When scheelite holmium vanadate is calculated with MVS, the largest local magnetic moment (spin contribution) is 3.969 Bohr magnetons.
When the (010) surface of Fe2Nb2O7 in C2/m (4.0 Å film) is calculated with r²SCAN, the largest local magnetic moment (spin contribution) is 3.475 Bohr magnetons.
We ran MS-B86bl on a substitutional copper impurity at the zinc site in tetragonal BeZnS2 in I-42d (1/8 substitution) and found that its largest local magnetic moment (spin contribution) is 0.373 Bohr magnetons.
We ran GGA-PBEsol on the (0001) surface of AmCl3 in P63/m (8.2 Å film) (remark: doubtful: the result may have an error that comes from the set-up or the analysis) and found that its largest local magnetic moment (spin contribution) is 5.909 Bohr magnetons.
When a substitutional niobium impurity at the vanadium site in monoclinic SrVSi2O7 in P21/m (1/4 substitution) is calculated with r2SCAN+rVV10, the largest local magnetic moment (spin contribution) is 0.785 Bohr magnetons.
We ran SOGGA11 on MnGeN2 in Pna21 and found that its largest local magnetic moment (spin contribution) is 4.050 Bohr magnetons. In the lab, it shows an ordered moment of 3.5 μB (for Mn, 298 K).
We ran HSEsol on Mn substituting for Ta (site 1 of 2) in 6R-TaS2 in R3m (1 in 8) and found that its largest local magnetic moment (spin contribution) is 4.010 Bohr magnetons.
We ran r²SCAN on Sr2IrO4 in I4/mmm (remark: doubtful: differences from other cells or methods may come from unequal k-meshes, smearings or other settings) and found that its largest local magnetic moment (spin contribution) is 0.514 Bohr magnetons. When Sr2IrO4 (I41/acd) is measured, the ordered moment is 0.208 μB (for Ir, at 4 K, by neutron diffraction, on a single crystal).
When tetragonal MgMnSe2O8 in I-4m2 is calculated with r²SCAN, the largest local magnetic moment (spin contribution) is 4.574 Bohr magnetons.
When a 2D slab of NpSeO5 is calculated with r²SCAN, the largest local magnetic moment (spin contribution) is 1.129 Bohr magnetons.
When triclinic Ti5O9 in P-1 is calculated with HSE, the largest local magnetic moment (spin contribution) is 0.561 Bohr magnetons.
When a substitutional tantalum impurity at the hafnium site in cubic HfMn in Fd-3m (1/12 substitution) is calculated with r²SCAN (remark: doubtful: two programs disagree under PBEsol), the largest local magnetic moment (spin contribution) is 3.249 Bohr magnetons.